the gold copper gallium telluride AuCuGa2Te4 (I-42m) was studied in HISS, where its theoretical lowest direct band-gap energy E_dir equals 0.700 eV and its hole effective mass mh* harmonically averaged over directions equals 0.160 m_0. Within r2SCAN, L21 NbRu2Al (uniaxial [111] strain of +1.5%, laterally clamped) is found to have an average nearest-neighbour interatomic distance of 2.669 Å, a shortest Al–neighbor distance in the first coordination shell of 2.669 Å and a longest Al–neighbour distance in the first coordination sphere of 2.706 Å. CsRb2Mg3H9 (R3m) was studied in PET-OMAD-S+D3(BJ) (machine-learned potential), where its shear sound speed (polycrystalline) equals 2.686 km/s and its Debye temperature derived from elastic moduli equals 363.1 K. Within r2SCAN, the calcium telluride CaTe (P6_3/mmc) (under uniaxial strain of +0.5% in the [1-100] direction) is found to have an atomic volume of 33.0 A^3/atom. In experiments on unstrained CaTe (Fm-3m), the volume is 31.93 Å³/atom (diffraction).